Calculated properties

[PBEsol] V4TiC5 [R-3m], at 3 GPa: volume = 8.9 Å³ per atom
[PBEsol] ordered GeSe0.5Te0.5 [Pmn21]: hole mass (harmonic mean over directions) = 0.231 m_e
[PBEsol+SOC] chromium nickel germanide Cr2NiGe [P4/mmm]: density of states within about 0.2 eV of the Fermi level = 0.860 states/eV per atom
[HSE12] ordered HgSe0.75S0.25 [Cc]: computed band gap = 2.19 eV
[r2SCAN] CrSi2-type WAl2: lattice constant a = 4.834 Å, lattice constant c = 6.756 Å, density = 8.664 g/cm³, mean distance to the nearest neighbour = 2.645 Å [lab value: a = 4.742, c = 6.606 Å (X-ray diffraction)]
[r2SCAN+rVV10] alpha-NiMoO4 [C2/m], +2.4% biaxial strain in the (100) plane: computed band gap = 2.28 eV [lab value: unstrained NiMoO4 (monoclinic alpha-NiMoO4, C2/m): band gap = 2.35 eV (powder, UV-Vis absorption)]
[r2SCAN] Pt4CoCuAl6 [I4/mmm], +1% biaxial strain in the (001) plane: lattice constant a = 4.353 Å, lattice constant c = 17.39 Å, density = 10.73 g/cm³, mean distance to the nearest neighbour = 2.582 Å, shortest distance from Al to its first shell of neighbours = 2.559 Å, strain normal to the (001) plane = -1.356 %
[PBEsol] Co-Sn compound Co2Sn3 [P-4c2] (remark: doubtful): spin polarisation near the Fermi level = -11.37 %, largest spin moment on one atom = 0.500 μB
[PBEsol] ScHf2Cr9 [R-3m]: volume = 13.8 Å³ per atom
[HISS] rock-salt NbC, shear strain of +3.38% between the [110] and [001] directions (remark: doubtful: the differences between the cells may be largely numerical noise or rounding): density of states within about 0.2 eV of the Fermi level = 0.269 states/eV per atom, mean Fermi velocity = 10.85 10⁵ m/s
[r2SCAN+rVV10] C28H22O2S4 [P21/c], under an applied pressure of 2 GPa: hole mass (harmonic mean over directions) = 1.280 m_e
[GW (G0W0 from PBE)] ordered Al2Si1.5Ge0.5O7 [R-3m]: computed smallest direct gap = 5.502 eV, median energy of the optical transitions = 14.79 eV
[HISS] C6H6N4O2 [P-1], under biaxial strain of +1% in the (100) plane (remark: doubtful): mean electron effective mass = 2.17 electron masses
[PBEsol] Cd5Pb2S6Se [R3m] (remark: doubtful): mean electron effective mass = 0.95 electron masses
[MACE-MPA-0 (machine-learned potential)] Co3Cu2 [R-3m]: volume = 11.3 Å³ per atom
[PBEsol] EuLiTeF [P4/nmm] (remark: doubtful): mean electron effective mass = 0.35 electron masses
[SCAN+rVV10] HgMnBr6 [C2/m]: largest spin moment on one atom = 3.183 μB
[r2SCAN] Sr2PtCu [P63/mmc], +3% biaxial strain in the (0001) plane, other dimensions held: computed band gap = 0.00 eV
[r2SCAN] Ga7 N5 P2 [R3m]: volume = 13.7 Å³ per atom
[HSE06+D3(BJ)] C10H8ClP3 [P-1]: bulk modulus = 9 GPa
[HSE06] ordered KLi2Sb0.5As0.5 [Pmm2], ε_biax = +2.25% in the (001) plane, all other strains zero: computed smallest direct gap = 1.268 eV, energy relative to the unstrained cell = 4.042 meV/atom, mean in-plane stress, positive in tension = 1.178 GPa
[evGW0@PBEsol] Ba2 Ge1 S2 Se2 [P21/m], lattice fixed to that of Ba2SiSe2S2: computed band gap = 3.13 eV
[SevenNet-0 (machine-learned potential)] ordered NbAs0.5P0.5 [Cm], uniaxially strained by +3% along [001]: energy relative to the unstrained cell = 7.041 meV/atom, uniaxial stress, positive in tension = 4.341 GPa
[PET-MAD-S 1.6 (machine-learned potential)] SrLaF5 [C2/c]: formation energy = -4.36 eV per atom